Computed values

When Sn2Cd3SeTe4 (R-3m, no. 166) is calculated with rVV10 (remark: doubtful), the mean density of states in a window of roughly ±0.2 eV centred on E_F is 0.255 states/eV per atom.
When MgPb2SnTeS3 (Pm, no. 6) is calculated with PBEsol, the calculated VBM–CBM gap is 0.0 eV.
When ordered RbNa0.5Li0.5S (P-4m2, no. 115) is calculated with PBEsol, the bulk modulus B_0 is 26 GPa.
We ran WC on YIn5O9 (Cm) and found that its harmonic mean of the directional hole effective masses is 1.287 mₑ.
When ordered FrAuSe0.5S0.5 (Amm2, no. 38) is calculated with PBEsol, the volume per atom is 36 Å^3/atom.
When Br2ICl (C2/m, no. 12) (-3% biaxial strain in the (001) plane) is calculated with r2SCAN+D3(BJ) (remark: without LO-TO splitting), the top zone-centre optical mode is 261 cm^-1.
We ran r²SCAN on MnCo2Al (Fm-3m) (+1.6% biaxial strain in the (001) plane) and found that its net magnetization is 1.0 μ_B/atom. When unstrained MnCo2Al (Fm-3m) is measured, the saturation moment per atom is 1 μB.
We ran PBEsol on AgCd2GaTe4 (I-42m, no. 121) (+1% biaxial strain in the (001) plane) and found that its strain energy per atom is 0.873 meV/atom and its direction-averaged in-plane stress σ_ip (positive for tension) is 0.433 GPa.
We ran r²SCAN on ordered Ge0.5SiSn0.5C (P3m1, no. 156) (+5.4% shear strain between [1-100] and [11-20]) and found that its mean NN distance is 2.038 angstrom, its shortest Sn–neighbor distance in the first coordination shell is 2.149 angstrom and its longest center-to-vertex distance in the Sn coordination polyhedron is 2.217 angstrom.
We ran HSE06 on D03 triiron aluminide (+3.6% biaxial strain in the (111) plane) (remark: without LO-TO splitting) and found that its top zone-centre optical mode is 347 cm^-1.
When In3Ga3As2Sb4 (P3m1) is calculated with r2SCANh+SOC, the calculated lowest direct bandgap is 0.471 eV.
We ran DD-RSH-CAM on BaClBr (R-3m, no. 166) and found that its calculated lowest direct bandgap is 8.011 eV.
When NbRuPtPd (Pmmm) is calculated with SCAN (remark: doubtful: it includes the strain energy of another functional's geometry), the formation energy per atom is -0.5 eV atom⁻¹.
When CsCoO2 (P4/nmm, no. 129) is calculated with MACE-MPA-0+D3(BJ) (machine-learned potential) (remark: not the ground state), the C44 is 15.84 GPa and the isotropic Poisson ratio (VRH) is 0.371.
When CaPdGeSi2 (I4mm, no. 107) is calculated with PET-OMat-S (machine-learned potential) (remark: without LO-TO splitting), the top zone-centre optical mode is 310 cm^-1.
When Mg2ZnO3 (C2/c) is calculated with r²SCAN, the volume per atom is 9 Å^3/atom.
When Ca2SrO3 (P-3m1) is calculated with LDA, the volume per atom is 14 Å^3/atom.
We ran PBEsol on CsYIn2I4Br2 (P1, no. 1) and found that its harmonic mean of the directional hole effective masses is 0.710 mₑ, its polycrystalline shear modulus in the Voigt-Reuss-Hill approximation is 1.73 GPa, its modulus of elasticity (Hill average) is 4.93 GPa, its highest Γ-point phonon frequency of the simulation cell is 175.3 cm^-1, its mixing enthalpy with respect to R3 CsYIn2Br6 and R3 CsYIn2I6 is -1.680 meV/atom and its isotropic Poisson ratio (VRH) is 0.424.
We ran HSE06 on CsLiSe (P-6m2, no. 187) (on the lattice of CsLiS) and found that its calculated lowest direct bandgap is 3.125 eV.
When HfSeH2 (R-3m) (-1% biaxial strain in the (0001) plane) is calculated with HSE06+D3 (remark: without LO-TO splitting), the top zone-centre optical mode is 1449 cm^-1.
When CaRuIrSi2 (I-4m2) is calculated with r²SCAN, the (ρλ)_c is 11.10 10⁻¹⁶ Ω m².
When barium selenide (BaSe) (R3m, no. 160) is calculated with PBEsol, the volume per atom is 35 Å^3/atom. Experimentally, BaSe (Fm-3m) has a volume of 35.94 Å³/atom (diffraction).
We ran r²SCAN on La2Fe2Al2C (C2/m, no. 12) (+1.6% biaxial strain in the (001) plane, other dimensions held) and found that its mean NN distance is 2.239 angstrom, its shortest Al–neighbor distance in the first coordination shell is 2.405 angstrom and its longest center-to-vertex distance in the Al coordination polyhedron is 2.416 angstrom.
We ran BEEF-vdW on PtSSe (P3m1, no. 156) (at 6 GPa) and found that its mean density of states in a window of roughly ±0.4 eV centred on E_F is 0.254 states/eV per atom.